Calculated properties

## Ge2Ga2O5 [P-3m1]
r2SCAN+rVV10 results
volume: 11.5 Å^3/atom

## rock-salt tin(II) sulfide [Fm-3m]
GGA-PBEsol results
volume: 23.5 Å^3/atom
experimental value: volume = 24.39 Å³/atom (diffraction)

## Hf2SnGeO8 [Cmmm], -0.5% isotropic strain within the (001) plane
MACE-MPA-0 (machine-learned potential) results
volume: 11.8 Å^3/atom

## nickel disilicide [I4/mcm]
GGA-PBEsol results
volume: 12.2 Å^3/atom
experimental value: NiSi2 (Fm-3m): volume = 13.17 Å³/atom (diffraction)

## NaLi2CuS2 [P-6m2]
GGA-PBEsol results
volume: 15.1 Å^3/atom

## SnGe3Te4 [C2/m]
PET-MAD-S 1.6 (machine-learned potential) results
volume: 28.1 Å^3/atom

## HZO [P-4m2], external pressure of 2 GPa
r2SCAN meta-GGA results
volume: 11.0 Å^3/atom

## MnRh6Co [P-6m2], -1.2% axial strain in the [1-100] direction
GGA-PBE results
volume: 13.5 Å^3/atom

## TiMoN [I-4m2]
GGA-PBE results
volume: 12.1 Å^3/atom

## α-tin
DFT-LDA results
volume: 34.3 Å^3/atom
experimental value: volume = 34.19 Å³/atom (diffraction)

## Cd3STe2 [I-4m2], -1% biaxial strain in the (100) plane
PET-OMAD-S (machine-learned potential) results
volume: 30.5 Å^3/atom

## HfZrTaO6 [P3m1]
PET-MAD-S 1.6 (machine-learned potential) results
volume: 10.6 Å^3/atom

## Sr2TiSnO6 [Fm-3m], -2% isotropic strain within the (001) plane
rigid-ion Morse (force field) results
volume: 12.4 Å^3/atom

## RbGaH4 [I-4m2]
GGA-PBEsol results
volume: 16.1 Å^3/atom

## lanthanum silver oxysulfide [P3m1], external pressure of 1 GPa
LAK results
remark: doubtful: this method may have relaxed the cell to another structure than the given one
volume: 22.8 Å^3/atom
experimental value: LaAgOS (P4/nmm) at ambient pressure: volume = 18.74 Å³/atom (diffraction)

## La2LuAlO6 [P4/mmm]
GGA-PBE results
volume: 13.3 Å^3/atom